## IrTi$_3$Se$_8$ [No. 166]
r2SCAN+rVV10 results
volume: 22 Å³/atom

## C$_{24}$H$_{24}$FeN$_6$O$_2$Se$_2$ [No. 2]
r2SCAN+rVV10 results
volume: 10 Å³/atom

## IrTaHf$_2$ [No. 123]
r²SCAN results
energy of formation: -0.5 eV/atom

## NH$_4$SbCl$_6$ [No. 15]
r2SCAN+rVV10 results
mean Bader charge (N): -1.13 e
mean Bader charge (H): 0.49 e
mean Bader charge (Sb): 2.36 e
mean Bader charge (Cl): -0.53 e

## C$_4$H$_5$N$_5$O$_2$ [No. 14]
r2SCAN+rVV10 results
volume: 10 Å³/atom
experimental value: volume = 10.53 Å³/atom (298 K, diffraction)

## In$_3$IrY$_3$Ge$_2$ [No. 189]
r²SCAN results
states at the Fermi level: 0.23 per eV per atom

## CrCdK$_2$Cl$_6$ [No. 14]
r2SCAN+U+rVV10 results
electrons per atom (filled shells, Cl 3p): 5.7
band centre from the valence band top (filled shells, Cl 3p): -3.61 eV

## YScIn [I4mm]
r²SCAN results
resistivity times mean free path along worst axis: 187 ×10⁻¹⁶ Ω m²

## Ge3N4 [I-43d]
r²SCAN results
bulk modulus: 206 GPa
experimental value: Ge3N4 (γ, Fd-3m): bulk modulus = 296 GPa

## PdCrHf$_2$ [No. 123]
r²SCAN results
field gradient Vzz (Hf): 0.47 ×10²¹ V/m²
field gradient's asymmetry (Hf): 0.00
quadrupole coupling size (Hf): 38.2 MHz
highest NQR line (Hf): 8.19 MHz
field gradient Vzz (Cr): 3.05 ×10²¹ V/m²
field gradient's asymmetry (Cr): 0.00

## PtCuY$_2$Ba$_2$O$_8$ [No. 62]
r²SCAN results
gap slope with pressure: 8.1 meV/GPa
computed gap slope with log volume: -1.05 eV
computed least direct gap slope with log volume: -1.04 eV
log moment slope with log volume: 0.02
hydrostatic bulk modulus: 131 GPa

## SrOsF6 [P-1]
r²SCAN results
nearest neighbours (Os–F): 1.90 Å
nearest neighbours (Sr–F): 2.66 Å

## WLuO$_4$Cl [No. 12]
r²SCAN results
computed least direct gap with spin-orbit coupling: 3.92 eV

## Au$_3$Mg$_4$As [No. 166]
r²SCAN results
states at Fermi level with spin-orbit coupling: 0.28 per eV per atom

## cesium sodium indium chloride (Cs$_2$NaInCl$_6$) [No. 225]
r2SCAN+rVV10 results
distance to the next valence band: 0.00 eV

## iron(III) hydrogen pyrophosphate (FeHP$_2$O$_7$) [No. 14]
r2SCAN+U results
distance to the next valence band of its spin: 0.00 eV

## GaNi$_6$Cr [No. 123]
r²SCAN results
reflectance (450 nm): 64 %
reflectance (550 nm): 68 %
reflectance (633 nm): 70 %
reflectance (650 nm): 70 %

## orthorhombic beta-sodium vanadyl phosphate
r2SCAN+U results
energy above hull: 32 meV/atom
density: 3.38 g/cm³

## CuPtPdLa$_2$ [No. 11]
r²SCAN results
unscreened plasma energy of free electrons: 2.89 eV
least unscreened plasma energy over polarisations: 2.69 eV
lowest plasmon: 11.84 eV
sunlight absorbed by an opaque piece: 46 %
daylight through a 10 nm film: 33 %
width of hyperbolic range: 0.00 eV

## Nb$_8$Hf [No. 12]
r²SCAN results
elastic constant (C44): 9.3 GPa
elastic constant (C55): 27.8 GPa
elastic constant (C66): 18.9 GPa
elastic constant (C15): 22.2 GPa
elastic constant (C25): 0.0 GPa
elastic constant (C35): -19.7 GPa

## PdSc$_3$C [No. 74]
r²SCAN results
mean Bader basin volume (Sc): 11.6 Å³
mean Bader basin volume (Pd): 35.2 Å³
mean Bader basin volume (C): 18.0 Å³

## Tl$_2$KRbTe$_2$ [No. 164]
r2SCAN shifted to the HSE06 gap + SOC results
computed onset above band gap: 0.10 eV
onset of direct absorption at 10 per μm: 1.94 eV
direct absorption at 589 nm: 20 per μm
efficiency of an ideal solar cell 0.5 μm thick by direct absorption: 29.4 %

## InAg$_4$La$_5$ [No. 123]
r²SCAN results
shear modulus: 18.9 GPa
Young's modulus: 50.7 GPa
Poisson ratio: 0.34
density: 7.25 g/cm³
hydrostatic bulk modulus: 53.9 GPa
universal anisotropy index: 0.67

## Pt$_3$NiHf$_4$ [No. 6]
r²SCAN results
remark: metallic, and in good metals electrons carry most of the heat
bulk over shear modulus: 3.43
longitudinal sound speed: 4.03 km/s
transverse sound speed: 1.85 km/s
mean sound speed: 2.08 km/s
Debye temperature: 236 K
minimum lattice thermal conductivity: 0.62 W/(m K)